Computed values

rhombohedral YPd<sub>4</sub>GaAl<sub>2</sub> intermetallic (space group R-3m) / r²SCAN / main component V<sub>zz</sub> of the EFG tensor at Al: 2.34 ×10²¹ V/m² / EFG asymmetry parameter η at the Al site: 0.00 / abs(C<sub>Q</sub>) for Al: 8.31 MHz / highest ν<sub>NQR</sub>(Al): 2.49 MHz
trigonal titanium(IV) oxide (space group P3<sub>1</sub>21) / r²SCAN / main component V<sub>zz</sub> of the EFG tensor at Ti: -0.81 ×10²¹ V/m² / EFG asymmetry parameter η at the Ti site: 0.83 / abs(C<sub>Q</sub>) for Ti: 4.82 MHz / highest ν<sub>NQR</sub>(Ti): 0.956 MHz / main component V<sub>zz</sub> of the EFG tensor at O: 1.72 ×10²¹ V/m² / EFG asymmetry parameter η at the O site: 0.14; vs experiment: TiO2 (I41/amd): quadrupole coupling = 4.79 MHz (for Ti, for ⁴⁹Ti, at room temperature, by nuclear magnetic resonance, on a powder); TiO2 (P42/mnm): field gradient asymmetry = 0.19 (for Ti, at room temperature, by nuclear magnetic resonance, on a powder)
Y2FeZnC (space group P4/mmm) / r²SCAN / main component V<sub>zz</sub> of the EFG tensor at Y: -16.8 ×10²¹ V/m² / EFG asymmetry parameter η at the Y site: 0.26 / main component V<sub>zz</sub> of the EFG tensor at Fe: -11.7 ×10²¹ V/m² / EFG asymmetry parameter η at the Fe site: 0.00 / main component V<sub>zz</sub> of the EFG tensor at Zn: -0.74 ×10²¹ V/m² / EFG asymmetry parameter η at the Zn site: 0.00
WP3O9 (space group Cc) / r²SCAN+U / main component V<sub>zz</sub> of the EFG tensor at W: 2.36 ×10²¹ V/m² / EFG asymmetry parameter η at the W site: 0.88
orthorhombic Y<sub>5</sub>Sn<sub>2</sub>Ge<sub>2</sub> (yttrium tin germanide) (space group Cmce) / r²SCAN / main component V<sub>zz</sub> of the EFG tensor at Sn: 13.7 ×10²¹ V/m² / EFG asymmetry parameter η at the Sn site: 0.42 / main component V<sub>zz</sub> of the EFG tensor at Ge: 6.76 ×10²¹ V/m² / EFG asymmetry parameter η at the Ge site: 0.15 / abs(C<sub>Q</sub>) for Ge: 32.0 MHz / highest ν<sub>NQR</sub>(Ge): 5.33 MHz
trigonal Rb<sub>3</sub>AgHg<sub>2</sub>Cl<sub>8</sub> (rubidium silver mercury chloride) (space group P-3m1) / r²SCAN+rVV10 / main component V<sub>zz</sub> of the EFG tensor at Ag: -2.57 ×10²¹ V/m² / EFG asymmetry parameter η at the Ag site: 0.00
tetragonal Ba<sub>2</sub>Ag<sub>2</sub>Au<sub>4</sub>Al intermetallic (space group I4/mmm) / r²SCAN / main component V<sub>zz</sub> of the EFG tensor at Ba: 0.38 ×10²¹ V/m² / EFG asymmetry parameter η at the Ba site: 0.00 / abs(C<sub>Q</sub>) for Ba: 2.15 MHz / highest ν<sub>NQR</sub>(Ba): 1.08 MHz / main component V<sub>zz</sub> of the EFG tensor at Ag: -5.11 ×10²¹ V/m² / EFG asymmetry parameter η at the Ag site: 0.00
La2Pd3Al2 (space group Cmcm) / r²SCAN / main component V<sub>zz</sub> of the EFG tensor at Al: -0.91 ×10²¹ V/m² / EFG asymmetry parameter η at the Al site: 0.70 / abs(C<sub>Q</sub>) for Al: 3.22 MHz / highest ν<sub>NQR</sub>(Al): 0.895 MHz
rhombohedral ordered Ta<sub>1.5</sub>Nb<sub>1.5</sub>Rh (space group R32) / r²SCAN / main component V<sub>zz</sub> of the EFG tensor at Ta: 20.1 ×10²¹ V/m² / EFG asymmetry parameter η at the Ta site: 0.00 / abs(C<sub>Q</sub>) for Ta: 1537 MHz / highest ν<sub>NQR</sub>(Ta): 329 MHz / main component V<sub>zz</sub> of the EFG tensor at Nb: 9.02 ×10²¹ V/m² / EFG asymmetry parameter η at the Nb site: 0.00
triclinic C<sub>10</sub>H<sub>9</sub>ClO<sub>2</sub> (space group P-1) / r²SCAN+rVV10 / main component V<sub>zz</sub> of the EFG tensor at Cl: 34.6 ×10²¹ V/m² / EFG asymmetry parameter η at the Cl site: 0.16 / abs(C<sub>Q</sub>) for Cl: 68.3 MHz / highest ν<sub>NQR</sub>(Cl): 34.3 MHz
cubic TaMoFe<sub>4</sub> intermetallic (space group F-43m) / r²SCAN / main component V<sub>zz</sub> of the EFG tensor at Ta: 0.00 ×10²¹ V/m² / main component V<sub>zz</sub> of the EFG tensor at Mo: 0.00 ×10²¹ V/m² / main component V<sub>zz</sub> of the EFG tensor at Fe: -3.66 ×10²¹ V/m² / EFG asymmetry parameter η at the Fe site: 0.00
BaPd12Si6 (space group R-3m) / r²SCAN / main component V<sub>zz</sub> of the EFG tensor at Ba: -2.27 ×10²¹ V/m² / EFG asymmetry parameter η at the Ba site: 0.00 / abs(C<sub>Q</sub>) for Ba: 13.0 MHz / highest ν<sub>NQR</sub>(Ba): 6.48 MHz / main component V<sub>zz</sub> of the EFG tensor at Si: 2.26 ×10²¹ V/m² / EFG asymmetry parameter η at the Si site: 0.38